Simulation summary

tetragonal Ag$_2$Pd$_5$Sb in I4/mmm | r²SCAN | mean atomic volume 16.1 A^3/atom
orthorhombic ZnTiHfN in Cmcm | r²SCAN | mean atomic volume 13.7 A^3/atom
orthorhombic Sn$_2$Ta in Fddd | PBEsol | mean atomic volume 21.9 A^3/atom; vs measured: volume = 22.04 Å³/atom (diffraction)
tetragonal NbTmSi in P4/nmm | r²SCAN | mean atomic volume 20.1 A^3/atom
orthorhombic Os$_3$Mn$_5$ in Cmmm | r²SCAN | mean atomic volume 13.5 A^3/atom
monoclinic PdNa$_2$F$_5$ in C2/c | r2SCAN+rVV10 | mean atomic volume 13.7 A^3/atom
rhombohedral BeRb$_4$P$_2$ in R$\bar{3}$m | r2SCAN+rVV10 | mean atomic volume 35.4 A^3/atom
CuFeO3 in R-3 | HSE06 | mean atomic volume 9.7 A^3/atom
hexagonal GaMgY in P$\bar{6}$2m | r2SCAN+rVV10 | mean atomic volume 22.3 A^3/atom; vs measured: volume = 22.47 Å³/atom (293 K, diffraction)
tetragonal CaGeSe$_2$ in P4/mmm, no spin | r2SCAN+rVV10 | mean atomic volume 24.0 A^3/atom
orthorhombic AlMg$_2$Sc in Pmmm | r²SCAN | mean atomic volume 20.5 A^3/atom
monoclinic SbPO$_4$ in P2$_1$/m | rev-vdW-DF2 | mean atomic volume 13.7 A^3/atom
tetragonal NbTa$_4$C$_4$ in I4/m | r²SCAN | mean atomic volume 12.2 A^3/atom
monoclinic Ga$_4$HgAs$_4$S in Cm | r²SCAN | mean atomic volume 23.3 A^3/atom
C14 Laves phase Cu$_3$Mg$_2$Si | r²SCAN | mean atomic volume 14.0 A^3/atom
Cd2In2O5 in Ima2 | r²SCAN | mean atomic volume 13.7 A^3/atom
ZrIr in Cmcm | r²SCAN | mean atomic volume 18.3 A^3/atom; vs measured: ZrIr (Pm-3m): volume = 18.26 Å³/atom (diffraction)
tetragonal Cu$_2$BaS$_2$ | r2SCAN+rVV10 | mean atomic volume 18.8 A^3/atom; vs measured: Cu2BaS2 (Pnma): volume = 19.67 Å³/atom (diffraction)
Zr2CoAl3 in R-3m | r²SCAN | mean atomic volume 16.7 A^3/atom
tetragonal Cd$_3$Sr$_5$ in I4/mcm | r2SCANh | mean atomic volume 39.9 A^3/atom; vs measured: volume = 39.42 Å³/atom (diffraction)
hexagonal InMgY in P$\bar{6}$2m | r²SCAN | mean atomic volume 25.4 A^3/atom
cubic CuSr in Pm$\bar{3}$m | r2SCAN+rVV10 | mean atomic volume 25.8 A^3/atom
triclinic KSnSO$_4$F in P$\bar{1}$ | HSE06 | mean atomic volume 17.5 A^3/atom; vs measured: volume = 16.49 Å³/atom (diffraction)
orthorhombic AgLa$_2$N in Cmcm | r²SCAN | mean atomic volume 22.8 A^3/atom
hexagonal YSrSi$_4$N$_7$ in P6$_3$mc | HSE06 | mean atomic volume 11.8 A^3/atom; vs measured: volume = 11.57 Å³/atom (diffraction)
perovskite RhCaO$_3$ in Pnma | r²SCAN | mean atomic volume 11.3 A^3/atom
Ti16NiSi31 in C2 | r²SCAN | mean atomic volume 14.0 A^3/atom
orthorhombic Th$_2$NdN$_3$ in Fddd | r²SCAN | mean atomic volume 17.2 A^3/atom
orthorhombic SnSr$_2$ in Pnma | HSE06+D3 | mean atomic volume 35.4 A^3/atom; vs measured: volume = 37.95 Å³/atom (diffraction)
monoclinic TaTiN$_3$ in P2$_1$/c | HSE06 | mean atomic volume 9.5 A^3/atom
monoclinic BaTlNaO$_3$ in C2/c | r²SCAN | mean atomic volume 16.3 A^3/atom
BaZnOS in Cmcm | r²SCAN | mean atomic volume 19.5 A^3/atom; vs measured: volume = 19.47 Å³/atom (240 K, diffraction)